- GeMgO3Zn in P3m1: GGA-PBEsol volume 13 Å³ per atom
- CGaTi2 MAX phase: GGA-PBEsol volume 13 Å³ per atom
- Ni4SnGeO8 in F-43m: PBE+U formation energy -1.6 eV per atom
- BaTe6Zr in Amm2, -0.75% biaxial strain in the (001) plane: PBE+D3(BJ) longest distance from Zr to its first shell of neighbours 3.170 Å, strain normal to the (001) plane 0.374 %
- HfNbO4 in P21/c: SevenNet-0 (machine-learned potential) volume 13 Å³ per atom
- BaBrNSr in R3m: DFT-LDA electron effective mass 0.57 electron masses
- MgS3Ti in P1, +1.5% shear strain between [100] and [010]: HSE (remark: doubtful: the differences between the cells may be largely numerical noise or rounding) computed band gap 0.9 eV
- Al4S2SeTe in P3m1: PET-OMAD-S+D3(BJ) (machine-learned potential) shear modulus (Hill average) 20.02 GPa, Young's modulus (Hill average) 50.68 GPa, elastic constant C11 87.68 GPa, elastic constant C12 24.23 GPa, elastic constant C13 16.20 GPa, elastic constant C33 49.90 GPa
- cubic perovskite cesium lead fluoride: HSE computed smallest direct gap 3.754 eV
- HFeO2 in P-1, at 2 GPa: r2SCANh magnetic moment 0.0 μB per atom
- h-magnesium oxide: DFT-LDA volume 11 Å³ per atom; vs experimental value: MgO (Fm-3m): volume 9.34 Å³/atom (diffraction)
- ordered PbS0.25Se0.75 in I4/mmm: GGA-PBEsol density 8.243 g/cm³, mean distance to the nearest neighbour 3.000 Å, lattice constant a 6.046 Å, lattice constant c 24.20 Å
- AsGa2In4P5 in Pm, -1% biaxial strain in the (100) plane: GGA-PBE energy relative to the unstrained cell 1.550 meV/atom, mean in-plane stress, positive in tension -0.970 GPa
- TaW7 in P-4m2: r²SCAN (remark: doubtful) density of states within about 0.2 eV of the Fermi level 0.425 states/eV per atom
- HfWNbN3 in Imm2: GGA-PBEsol density of states within about 0.2 eV of the Fermi level 0.395 states/eV per atom
- In2GeSiO7 in Cm, -2.25% biaxial strain in the (001) plane: GGA-PBEsol electron effective mass 0.30 electron masses
- ordered Ca0.5Sr0.5O2 in I422, +1.5% uniaxial strain along [001]: vdW-DF2 lowest optical phonon at the zone centre (negative if imaginary) 165.9 cm⁻¹
- Ca3CdO4 in Cmmm, -1% uniaxial strain along [100]: PET-OMAD-S (machine-learned potential) volume 13 Å³ per atom
- Al2GaN3 in Cm: PET-OMAD-S (machine-learned potential) volume 11 Å³ per atom
- magnesium fluoride in Imma, started as C2/m: PET-MAD-S 1.6 (machine-learned potential) volume 18 Å³ per atom; vs experimental value: MgF2 (P42/mnm): volume 10.73 Å³/atom (diffraction)
- GeSi11 in R3: DFT-LDA volume 20 Å³ per atom
- lanthanum aluminate in Imma, +1% uniaxial strain along [001]: GGA-PBEsol electron effective mass 0.65 electron masses
- Al5As6In in P31m: r²SCAN static dielectric constant 11
- AlBi2O6Ru in R-3: GGA-PBEsol volume 11 Å³ per atom
- ordered Hf0.5Zr0.5O2 in I4_1/a: GGA-PBE (remark: doubtful: it includes the strain energy of another functional's geometry) energy relative to the I-4m2 structure 25.84 meV/atom
- WMo2S6 in Cm, -1.5% biaxial strain in the (001) plane: GFN1-xTB (tight binding) (remark: doubtful) electron effective mass 0.80 electron masses
- NaNbO3 in Pm-3m: HSE computed smallest direct gap 3.841 eV; vs experimental value: NaNbO3 (Pbcm): smallest direct gap 4.45 eV (295 K, spectroscopic ellipsometry)
- cubic perovskite lanthanum titanium trioxide, +1.2% biaxial strain in the (001) plane: r²SCAN volume 12 Å³ per atom; vs experimental value: unstrained LaTiO3 (Pm-3m): volume 12.05 Å³/atom (diffraction)
- LaNb2O8Y in C2, +3% biaxial strain in the (010) plane: GGA-PBEsol electron effective mass 1.24 electron masses
- In3P2As in I-4m2: GGA-PBEsol lowest optical phonon at the zone centre (negative if imaginary) 50.46 cm⁻¹
- Br3Cl3Ge2Rb2 in P-4m2: GGA-PBEsol electron effective mass 0.08 electron masses
- Cu4Ge2Zr3 in P-62m: TPSS computed band gap 0.0 eV